Computed values

Compound; Symmetry; Functional; Result; measured
SrC2; P-1; DFT (PBEsol); "ρ_calc 3.320 g/cc; ⟨d_NN⟩ 1.760 Å; lattice parameter along the a axis 4.087 Å; lattice parameter b 4.096 Å; c 4.149 Å; mean distance between the strontium site and the 10 closest atoms 2.917 Å"; SrC2 (tetragonal, I4/mmm): density 3.2 g/cm³
Nb2VReS8; Imm2; rVV10; "ρ_calc 4.968 g/cc; ⟨d_NN⟩ 2.443 Å; lattice parameter along the a axis 3.267 Å; lattice parameter b 24.49 Å; c 5.676 Å; mean distance between the niobium site and the 6 closest atoms 2.481 Å"; -
MnSi; Pm-3m; DFT (r2SCAN); "ρ_calc 6.516 g/cc; ⟨d_NN⟩ 2.395 Å; lattice parameter along the a axis 2.766 Å; mean distance between the manganese site and the 8 closest atoms 2.395 Å"; MnSi (cubic, P213): density 5.9 g/cm³
AuCu3-type YSn3; Pm-3m; DFT (PBEsol); "ρ_calc 7.374 g/cc; ⟨d_NN⟩ 3.284 Å; lattice parameter along the a axis 4.645 Å; mean distance between the yttrium site and the 12 closest atoms 3.284 Å"; a = 4.667 Å (experimental value quoted from Kawashima et al.)
SnIn2Se4; R-3m; r2SCAN+rVV10; "ρ_calc 6.062 g/cc; ⟨d_NN⟩ 2.785 Å; lattice parameter along the a axis 4.034 Å; mean distance between the indium site and the 6 closest atoms 2.817 Å"; -
Ca2GeO4; P21/c; DFT (r2SCAN); "ρ_calc 3.917 g/cc; ⟨d_NN⟩ 1.916 Å; lattice parameter along the a axis 5.666 Å; lattice parameter b 6.906 Å; c 10.45 Å; conventional unit cell angle β 115.9 °"; Ca2GeO4 (α): density 3.62 g/cm³
Ga3PAs2; C2/c; DFT (PBEsol); "ρ_calc 6.028 g/cc; ⟨d_NN⟩ 2.572 Å; lattice parameter along the a axis 6.473 Å; lattice parameter b 11.07 Å; c 6.356 Å; conventional unit cell angle β 109.4 °"; -
Sn3Zn3Se4Te2; P3m1; DFT (r2SCAN); "ρ_calc 4.859 g/cc; ⟨d_NN⟩ 2.630 Å; lattice parameter along the a axis 4.126 Å; c 26.04 Å; mean distance between the tin site and the 4 closest atoms 3.046 Å"; -